filled skutterudite UFe4P12: calculated and measured properties

### Band gap
| source | value | notes |
|---|---|---|
| HSE06 | 1.08 eV | calculated |
| r2SCAN | 0.38 eV | calculated |
| lab | 0.05 eV | filled skutterudite, single crystal, transport gap from exp(Eg/2kT) fit, resistivity vs temperature |

### Electronic dielectric constant
| source | value | notes |
|---|---|---|
| r2SCAN and PBEsol+U | 21.2 | calculated |
| r2SCAN shifted to the HSE06 gap | 17.4 | calculated |
| lab | 17 | filled skutterudite, cubic, single crystal, infrared reflectance with Kramers-Kronig analysis |

### Net moment
| source | value | notes |
|---|---|---|
| r2SCAN | 0.118 μB/atom | calculated |
| lab | 0.0765 μB/atom | by high-field magnetisation |
| lab | 0.112 μB | saturation moment per atom, filled skutterudite, single crystal, 1.9 K, magnetisation reached at 3 T |